- Ti3Co3GeSi2 [P-6, no. 174]: MACE-MPA-0 (machine-learned potential) elastic constant C44 117.0 GPa
- orthorhombic CaBr2, uniaxial strain ε = -0.5% along [010]: GGA-PBEsol static dielectric constant 7.6
- MnRhCoSn [F-43m, no. 216], P = 15 GPa: GGA-PBE calculated band gap 0.00 eV
- HfSi3O8 [C2, no. 5]: MACE-MPA-0+D3(BJ) (machine-learned potential) volume 16.6 Å³ per atom
- Mo2W3 [C2/m, no. 12], same cell size and shape as Nb2W3: GGA-PBEsol density of states within about 0.2 eV of the Fermi level 0.508 states/eV per atom
- Pt2GeSi [Pmc2_1, no. 26], ε_biax = +1% in the (001) plane: GGA-PBE density of states within about 0.2 eV of the Fermi level 0.254 states/eV per atom, energy relative to the unstrained cell 2.265 meV/atom, mean in-plane stress, positive in tension 2.186 GPa
- LaFeO3 [R-3c, no. 167]: GGA-PBEsol density 7.213 g/cm³, mean distance to the nearest neighbour 2.035 Å, lattice constant a 5.439 Å, lattice constant c 13.09 Å, shortest distance from Fe to another atom 1.931 Å [lab value: LaFeO3 (orthorhombic, Pnma): density 6.63 g/cm³]
- TlCl [Fm-3m, no. 225], +1.5% shear deformation between [110] and [001]: GGA-PBE mean electronic relative permittivity 4.082 [lab value: unstrained TlCl (CsCl type, Pm-3m): electronic permittivity 5.1 (infrared reflectivity oscillator fit)]
- AgAu2In [F-43m, no. 216]: GGA-PBEsol formation energy -0.11 eV per atom
- WMoSe4 [P-6m2, no. 187], uniaxial strain ε = -2.25% along [0001]: optB88-vdW volume 21.1 Å³ per atom
- Ga6AlSb7 [R3, no. 146]: SevenNet-l3i5 (machine-learned potential) formation energy -0.14 eV per atom
- CaLaAuSi3 [Amm2, no. 38]: LDA volume 20.9 Å³ per atom
- Hg2AsI [P3m1]: SevenNet-0 (machine-learned potential) volume 30.6 Å³ per atom
- SnS, ultrathin sheet: GGA-PBE mean in-plane Young's modulus of the sheet 26.32 N/m
- HgTe [P6_422, no. 181]: GGA-PBEsol volume 30.8 Å³ per atom [lab value: HgTe (F-43m): volume 33.50 Å³/atom (diffraction)]
- PdNi3Si4 [Pm, no. 6], uniaxial strain ε = +1.2% along [001]: GGA-PBEsol density of states within about 0.2 eV of the Fermi level 0.273 states/eV per atom, energy relative to the unstrained cell 0.954 meV/atom, uniaxial stress, positive in tension 1.910 GPa
- Ir2GeSi [P2_1, no. 4], ε_biax = -0.75% in the (001) plane: GGA-PBE longest distance from Ge to its first shell of neighbours 3.044 Å, strain normal to the (001) plane 0.920 %
- AuGaSeTe, ultrathin sheet: GGA-PBEsol mean distance to the nearest neighbour 2.527 Å, height between the outermost atoms 4.318 Å, lattice constant a 4.141 Å, mean distance from the Au site to its 4 nearest neighbours 2.468 Å
- ThO2 [Fm-3m]: r2SCANh+SOC calculated band gap 5.81 eV [lab value: band gap 6.0 eV (fluorite)]
- MgPbZnS3 [P3m1, no. 156], same cell size and shape as MgCdZnS3: HSE03 calculated smallest direct gap 2.038 eV
- Nb2CO [R-3m]: GGA-PBE formation energy -1.21 eV per atom
- CuZn5O6 [P31m, no. 157]: MACE-MPA-0 (machine-learned potential) volume 12.4 Å³ per atom
- Ta3VO10 [Pm], on the lattice of Ta3NbO10: r2SCAN+D3(BJ) hole mass (harmonic mean over directions) 3.322 m_e
- cubic double perovskite Ba2FeMoO6: MACE-MPA-0 (machine-learned potential) volume 13.8 Å³ per atom [lab value: volume 13.13 Å³/atom (diffraction)]